Simulation summary

orthorhombic Ti3CN2 in Immm, no. 71 by MACE-MPA-0 (machine-learned potential) → frequency of the lowest Γ-point optical mode (negative values denote imaginary frequencies) 196.7 cm^-1
tetragonal ordered Na0.5Li0.5GaTe2 in I-4, no. 82 by DFT (PBEsol) → volume 31.6 Å³/atom
τ-MnAl in P4/mmm, no. 123 by PET-OMat-S (machine-learned potential) → Hill-averaged shear modulus GH 90.99 GPa, VRH-averaged elastic modulus E 224.2 GPa, second-order elastic constant C11 299.5 GPa, second-order elastic constant C12 49.72 GPa, second-order elastic constant C13 92.12 GPa, second-order elastic constant C33 197.4 GPa
hexagonal ordered W0.5Mo0.5PBr in P-6m2, no. 187 by rev-vdW-DF2 → ΔHf -0.05 eV/atom
α-CuInSe2, +0.75% isotropic strain within the (001) plane by SevenNet-0 (machine-learned potential) → volume 25.5 Å³/atom [lab value: unstrained CuInSe2 (I-42d): volume = 24.26 Å³/atom (diffraction)]
cubic ScRuGa2 in Fm-3m, no. 225 by revPBE → theoretical band gap 0.00 eV
CrFeO3 in R3c by SevenNet-0 (machine-learned potential) (remark: without LO-TO splitting) → maximum zone-center phonon frequency (no LO-TO splitting) 578 cm^-1
monoclinic Hf2VC3 in C2/m, no. 12, uniaxial strain ε = +1% along [010] by DFT (PBE) → electronic density of states near the Fermi level (within about 0.4 eV) 0.380 states/eV per atom, strain-induced change in total energy 1.546 meV/atom, σ (uniaxial, tension positive) 4.208 GPa
monoclinic ordered Cd0.25Zn0.75O in Cm, no. 8, +2% [100] uniaxial strain, lateral dimensions fixed by RPBE → direction-averaged hole mass mh (harmonic mean) 0.277 mₑ
GaAlN2 in P3m1, P3m1 order with 25% unlike pairs by SCAN → theoretical band gap 2.98 eV
hexagonal YGa2 in P6/mmm, no. 191, uniaxial strain ε = +3% along [0001] by DFT (r2SCAN) (remark: doubtful: two programs disagree under PBEsol) → σ (uniaxial, tension positive) 3.710 GPa
trigonal GaAlNP in P3m1, no. 156 by MACE-MPA-0+D3(BJ) (machine-learned potential) (remark: without LO-TO splitting) → maximum zone-center phonon frequency (no LO-TO splitting) 602 cm^-1
orthorhombic VOF3 in Pnc2, no. 30, under biaxial strain of +1.5% in the (100) plane, other dimensions fixed by PBE+D3(BJ) → theoretical lowest direct bandgap 2.196 eV
θ-CuGa2, uniaxial strain ε = +1% along [110] by DFT (PBE) → electronic density of states near the Fermi level (within about 0.2 eV) 0.273 states/eV per atom, Fermi velocity averaged over the Fermi surface 10.89 10⁵ m/s, strain-induced change in total energy 0.572 meV/atom, σ (uniaxial, tension positive) 1.125 GPa
trigonal Y3Sc2InN6 in P3m1, no. 156 by DFT (PBEsol) → ΔHf -1.54 eV/atom
hexagonal CsCrTe2O6 in P63mc, no. 186 by PBE+U → theoretical band gap on the k-point mesh, which may exceed the true gap (0 if below 0.1 eV) 2.75 eV
cubic Mn3Ni2Si in Fd-3m, no. 227, +1% isotropic strain within the (001) plane by DFT (PBEsol) → net spin moment 1.80 Bohr magnetons per atom
rhombohedral CoF3 in R-3c, no. 167, +5.4% shear deformation between [11-20] and [0001] by DFT (PBE) → theoretical band gap 0.00 eV
In2AlN3 in P3m1 by HSE06@PBE → theoretical lowest direct bandgap 1.130 eV
orthorhombic Cr4PtNi3Zn4 in Amm2, no. 38 by DFT (PBE) → maximum local spin moment 3.320 μB
tetragonal AgLaTa2O7 in P4/mmm, no. 123 by SevenNet-l3i5 (machine-learned potential) → ΔHf -2.56 eV/atom
tetragonal ordered Hf0.5Zr0.5O2 in P-4m2, no. 115, -2% isotropic strain within the (001) plane by DFT (PBEsol) → relative change in the (001) interplanar spacing 0.961 %
orthorhombic TaMoSn2S8 in Pmm2, no. 25 by r²SCAN+rVV10 → theoretical band gap 0.00 eV
hexagonal ordered CrP0.5As0.5 in P-6m2, no. 187, external pressure of 3 GPa by optB88-vdW → net spin moment 1.07 Bohr magnetons per atom